Mo$_{2}$V (Cmcm) / DFT-PBEsol / electronic DOS in a window of about ±0.2 eV centered on the Fermi energy 0.557 states/eV per atom / arithmetic mean of the Voigt and Reuss shear moduli 107.4 GPa / Young's modulus (Voigt–Reuss–Hill average) 282.6 GPa / directionally averaged bare plasma frequency 7.270 eV / (ρλ)_avg over directions 6.945 10⁻¹⁶ Ω m² / isotropic Poisson ratio (VRH) 0.316
InPd$_{7}$ (I4/mmm), +3% strain along [100], no Poisson relaxation / GFN1-xTB (tight binding) / energy relative to the unstrained structure 7.684 meV atom⁻¹ / axial stress under uniaxial loading (tensile positive) 4.346 GPa
ZnHg$_{2}$Sn$_{2}$S$_{5}$ (I-4m2) / DFT-r2SCAN (remark: without LO-TO splitting) / highest optical phonon frequency at Γ 282 cm^-1
ordered Mg$_{0.25}$Zn$_{0.75}$O (I-42m), +1% [100] uniaxial strain / DFT-PBEsol / computed band gap E$_{g}$ 1.27 eV [measured: Mg0.25Zn0.75O (alloy, P63mc): band gap 3.83 eV (film, optical absorption)]
ordered SrMgAg$_{2}$Al$_{1.5}$In$_{0.5}$ (Cm) / SOGGA / electronic DOS in a window of about ±0.4 eV centered on the Fermi energy 0.414 states/eV per atom / energy of mixing ΔE$_{mix}$ (reference states: SrMgAg$_{2}$In$_{2}$ and SrMgAg$_{2}$Al$_{2}$, both in space group P-3m1) 2.512 meV atom⁻¹
Ca2AuGa3 (Cm) / DFT-HSE06 / electronic DOS in a window of about ±0.2 eV centered on the Fermi energy 0.335 states/eV per atom
Mo$_{3}$AsP$_{2}$ (R32) / DFT-r2SCAN / formation energy from the elements -0.54 eV atom⁻¹
AlGaNP (P3m1) / PET-OMat-S (machine-learned potential) / formation energy from the elements -0.41 eV atom⁻¹
V2Se3 (R-3c) / DFT-r2SCAN (remark: not the ground state; doubtful) / minimum optical phonon frequency ω$_{min}$ at the Γ point (imaginary modes negative) 90.42 cm^-1
SbP3O4F4 (P1) / r2SCAN+D4 / computed E$_{g}$ (direct) 3.619 eV
CaZr2SeO8 (Cmmm) / DFT-PBEsol / static dielectric constant 24.3
NiRhSb (P4/nmm) / PET-OMat-S (machine-learned potential) / average volume per atom 15.6 Å³/atom